DFT results

When KTaO3 (space group No. 148) (start: r²SCAN) is calculated with GW (G0W0@r2SCAN), the calculated band gap Eg is 7.05 eV. Measurements on KTaO3 (Pm-3m) find a band gap of 3.4 eV.
We ran r2SCAN+rVV10 on Ba3Cd2Sb2F4 (space group No. 139) and found that its calculated band gap Eg is 0.76 eV.
We ran r²SCAN on ZrTa2B6 (space group P6/mmm) and found that its calculated band gap Eg is 0.00 eV.
When CaTa4N3 (space group R-3m) is calculated with r²SCAN, the calculated band gap Eg is 0.00 eV.
When CaLuThB3N6 (space group No. 2) is calculated with HSE06, the calculated band gap Eg is 3.16 eV.
We ran HSE06 on Rb4Ge9 (space group I4mm) and found that its calculated band gap Eg is 1.47 eV.
When SrCu2SiS4 (space group P3121) is calculated with DD-r2SCANH with spin-orbit coupling, the calculated band gap Eg is 3.51 eV. In the lab, SrCu2SiS4 (P3121) shows a band gap of 3.04 eV (powder, 295 K, diffuse reflectance).
When wurtzite ZnS is calculated with HSE06, the calculated band gap Eg is 3.44 eV. Experiment gives it a band gap of 3.91 eV (2H, 2 K, gap at Gamma).
When Ca3CdZrTi3O12 (space group No. 3) is calculated with r²SCAN, the calculated band gap Eg is 2.69 eV.
When ZnSbP (space group No. 92) is calculated with r²SCAN, the calculated band gap Eg is 1.14 eV.
We ran HSE06 on PbZn8Sn3O16 (space group No. 3) and found that its calculated band gap Eg is 2.77 eV.
When inverse spinel Zn2SnO4 (space group No. 91) (no spin) is calculated with r²SCAN, the calculated band gap Eg is 2.00 eV.
We ran DD-r2SCANH with spin-orbit coupling on Cu2Mg11S12 (space group No. 164) and found that its calculated band gap Eg is 3.40 eV.
When PbHfO4 (space group No. 13) is calculated with DD-r2SCANH with spin-orbit coupling, the calculated band gap Eg is 3.67 eV.
We ran HSE06 on KInO2 (space group No. 166) and found that its calculated band gap Eg is 3.81 eV.
When Mg5Al2Te8 (space group No. 119) is calculated with HSE06, the calculated band gap Eg is 2.27 eV.
When B4C (space group P21/m) is calculated with HSE06, the calculated band gap Eg is 3.80 eV. Experiment gives B4C (R-3m) a band gap of 2.09 eV (optical measurements).
We ran r²SCAN on CsBaZn[B(OH)4]F4 (space group No. 82) and found that its calculated band gap Eg is 4.80 eV.
When ordered Hg0.5Cd0.5S (space group No. 122) is calculated with an optimally tuned hybrid with spin-orbit coupling, the calculated band gap Eg is 1.48 eV.
We ran r2SCAN+rVV10 on Ti3CN (space group No. 156) and found that its calculated band gap Eg is 0.00 eV.
When KBeAs (space group No. 194) is calculated with HSE06, the calculated band gap Eg is 1.71 eV.
We ran HSE06 on Zr12O13 (space group C2) and found that its calculated band gap Eg is 0.33 eV.
We ran evGW0 on Y2ScAlO6 (space group No. 77) and found that its calculated band gap Eg is 7.56 eV.
We ran r²SCAN on Mn2Fe3Si (space group No. 194) and found that its calculated band gap Eg is 0.00 eV.
We ran G0W0 with spin-orbit coupling on Y2O2(O2) (space group P21/c) and found that its calculated band gap Eg is 5.77 eV.
We ran r²SCAN on Ca2HfGeO6 (space group No. 36) and found that its calculated band gap Eg is 4.28 eV.
When NbS (space group No. 187) is calculated with r²SCAN, the calculated band gap Eg is 0.00 eV.
We ran G0W0 with spin-orbit coupling on BeZnGa4SnGeP8 (space group No. 31) and found that its calculated band gap Eg is 1.79 eV.
We ran HSE06 on Tl2Hg4Zn3Sn3O16 (space group No. 3) and found that its calculated band gap Eg is 1.25 eV.
We ran DD-r2SCANH with spin-orbit coupling on Mg4Zn4TeS7 (space group No. 216) and found that its calculated band gap Eg is 3.54 eV.
When Nb3N2 (space group No. 182) is calculated with r2SCAN+rVV10, the calculated band gap Eg is 0.00 eV.
When Zr5Si3O (space group No. 193) is calculated with HSE06, the calculated band gap Eg is 0.00 eV.